{"formula": "Ru2Ir2Si3P", "sg": "P21/c", "xc": "DFT (r2SCAN)", "volume [Å³ per atom]": 13.6}
{"formula": "hexagonal TaGaIn3Ni8Te8", "sg": "P63/mmc", "xc": "r²SCAN+rVV10", "net moment [μB per atom]": 0.00}
{"formula": "tetragonal Sn3GaPd2", "sg": "I-42d", "xc": "DFT (r2SCAN)", "bulk modulus [GPa]": 91}
{"formula": "orthorhombic Pt2Nb", "sg": "Immm", "xc": "DFT (r2SCAN)", "energy of formation [eV per atom]": -0.77}
{"formula": "tetragonal Ga10ZnPdTi4", "sg": "P4/mmm", "xc": "DFT (r2SCAN)", "net moment [μB per atom]": 0.00}
{"formula": "triclinic ReW2VZr2O16", "sg": "P1", "xc": "r²SCAN+rVV10", "shear modulus [GPa]": 49, "Young's modulus [GPa]": 129}
{"formula": "Cu3Cd2Ga", "sg": "R-3m", "xc": "DFT (r2SCAN)", "volume [Å³ per atom]": 14.8}
{"formula": "orthorhombic Hf3N4", "sg": "Pnma", "xc": "DFT (PBEsol)", "computed least direct gap [eV]": 0.21, "computed band gap with spin-orbit coupling [eV]": 0.12, "experiment": "Hf3N4 (I-43d): band gap 1.8 eV (at an unstated temperature, by x-ray absorption and emission); Hf3N4 (cubic (c-Hf3N4), I-43d): band gap 1.8 eV"}
{"formula": "tetragonal Fe12GeSi8Te3", "sg": "P4mm", "case": "(001) face", "xc": "DFT (r2SCAN)", "surface energy [J/m²]": 0.09}
{"formula": "rhombohedral SnPt3Rb2Te6", "sg": "R-3m", "xc": "hybrid DFT (HSE06)", "computed band gap [eV]": 0.20}
{"formula": "monoclinic Na3SbO", "sg": "C2/m", "xc": "hybrid DFT (HSE06)", "computed band gap [eV]": 1.49}
{"formula": "monoclinic BeZn2S3", "sg": "Cc", "case": "(33-1) face", "xc": "r²SCAN+rVV10", "surface energy [J/m²]": 0.67}